* Ni3MnSe2S2 in Cmm2: HSE06 (remark: doubtful: it includes the strain energy of another functional's geometry) heat of formation -0.18 eV atom⁻¹
* h-WO3 in P6/mmm, sheared by +1.12% between the [1-100] and [0001] axes: GLLB-SC theoretical minimum direct band gap 2.861 eV [expt.: unstrained WO3 (P21/c): smallest direct gap = 3.5 eV (direct optical gap, photoelectrochemical)]
* CrTaTi4B4 in P3m1: PBEsol density 6.002 g/cc, ⟨dNN⟩ 2.149 Å, lattice parameter along the a axis 3.126 Å, unit-cell edge length c 15.29 Å, mean distance d_avg of the 6 nearest atoms from the B site 2.189 Å
* HfGeO4 in Cmmm: r²SCAN electron effective mass 0.36 m_0
* Pt4MgEu3 in P4/mmm: PET-OMat-S (machine-learned potential) heat of formation -0.85 eV atom⁻¹
* GaCoFeRu in F-43m: LDA heat of formation -0.13 eV atom⁻¹
* SnAu in Immm: PET-OMat-S (machine-learned potential) average volume per atom 23.7 A^3/atom [expt.: SnAu (P63/mmc): volume = 22.35 Å³/atom (diffraction)]
* AlScSrSe4 in P4/nbm: MACE-MPA-0 (machine-learned potential) c44 4.55 GPa, polycrystalline Poisson's ratio ν (Hill average) 0.341, polycrystalline P-wave velocity 3.288 km s⁻¹, polycrystalline shear wave velocity 1.617 km s⁻¹, Debye temperature from elastic wave velocities 174.8 K
* SnCuCoSc in F-43m: PET-OMat-S (machine-learned potential) polycrystalline P-wave velocity 4.784 km s⁻¹, polycrystalline shear wave velocity 2.369 km s⁻¹, Debye temperature from elastic wave velocities 316.1 K
* Al3Ga2Sc3P8 in Cmm2: r²SCAN density 2.783 g/cc, ⟨dNN⟩ 2.413 Å, lattice parameter along the a axis 7.916 Å, lattice parameter b 7.920 Å, unit-cell edge length c 11.48 Å, mean distance d_avg of the 4 nearest atoms from the P site 2.447 Å
* ordered TiFeCoAl0.5Ga0.5 in P-4m2, constrained to the Ti2Fe2Ir2AlGa lattice: HSEsol theoretical band gap 1.11 eV
* NiTi7 in I4/mmm: WC power reflection coefficient at 589 nm 57.33 %, real refractive index (589 nm) 2.766, extinction coefficient at 589 nm 3.427, real refractive index (193 nm) 1.185, extinction coefficient at 193 nm 1.997
* MoTa6 in I4/mmm, (110) biaxial strain, ε = -3%: PET-OMat-S (machine-learned potential) average volume per atom 17.4 A^3/atom
* LuLaSe3 in Pnma: r²SCAN average volume per atom 27.6 A^3/atom
* W3TaSe8 in Imm2, +0.5% uniaxial strain parallel to [100]: r2SCAN+D3(BJ) average volume per atom 20.9 A^3/atom
* RuCs2Cl5Br in I4mm: PBEsol heat of formation -1.31 eV atom⁻¹
* SnTa4C2Se in P-6m2, -1.5% uniaxial strain parallel to [1-100]: r²SCAN (remark: doubtful) strain energy per atom 1.714 meV per atom
* CuFe2Ca2 in Immm: PBEsol (remark: not the ground state) average DOS within approximately ±0.2 eV of the Fermi level 1.102 states/eV per atom, spin polarisation near the Fermi level -61.32 %, VRH shear modulus G 31.81 GPa, aggregate Young's modulus Y (VRH) 79.45 GPa, maximum site-projected spin moment 2.285 μB, polycrystalline Poisson's ratio ν (Hill average) 0.249
* CuRuMoW in Pmm2, under 2.5 GPa pressure: PBEsol average volume per atom 13.9 A^3/atom
* La2YBiSb in Pmc21: PBEsol heat of formation -0.97 eV atom⁻¹
* AuAg2Sn4 in C2/m: PET-OMat-S (machine-learned potential) lowest optical-branch frequency at the BZ center (negative for an imaginary mode) 31.99 cm⁻¹
* MoTi4 in R-3m: LDA theoretical band gap 0.00 eV
* LiCa in Pm-3m: v2-sregTM average DOS within approximately ±0.2 eV of the Fermi level 0.919 states/eV per atom, avg. Fermi velocity vF 5.562 10⁵ m/s
* GaMo4Te4Se4 in F-43m, (001) biaxial strain, ε = -0.75%: PBEsol (remark: doubtful: the smearing may have much effect on the result) net magnetic moment μ 0.05 μB per atom
* ordered CoGa0.75Al0.25 in R-3m, under 4.5 GPa pressure: r²SCAN average volume per atom 11.2 A^3/atom
* ordered K2LiAl0.5Ga0.5P2 in I222, (001) biaxial strain, ε = -1.5%: MACE-MPA-0+D3(BJ) (machine-learned potential) strain energy per atom 2.427 meV per atom, half-trace of the in-plane stress tensor (compression negative) -1.201 GPa
* Ga2Se3 in Pnma: HSE06 photon energy at which the absorption coefficient reaches 10 μm⁻¹ 3.208 eV, power reflection coefficient at 589 nm 22.13 %, real refractive index (589 nm) 2.777, extinction coefficient at 589 nm 0.001, real refractive index (193 nm) 2.618, extinction coefficient at 193 nm 1.919 [expt.: Ga2Se3 (F-43m): refractive index = 2.7 (Wemple-DiDomenico fit to the index from reflectance below the gap)]
* ordered YTa0.75Nb0.25O4 in C2: r²SCAN density 7.026 g/cc, ⟨dNN⟩ 1.976 Å, lattice parameter along the a axis 10.24 Å, lattice parameter b 10.91 Å, unit-cell edge length c 6.959 Å, conventional-cell β 130.7 degrees
* ZnIr4Ca2Ge3 in P-4m2: TM average DOS within approximately ±0.2 eV of the Fermi level 0.350 states/eV per atom
* Sc3NiGa3Ge2 in P-62m: r²SCAN average volume per atom 16.8 A^3/atom
* ordered RuAs1.5P0.5 in Pm, (001) biaxial strain, ε = +1.2%: r²SCAN average volume per atom 16.6 A^3/atom
* BaFeRhO6 in P312, at 1.5 GPa: HSE06 (remark: doubtful) theoretical band gap 1.64 eV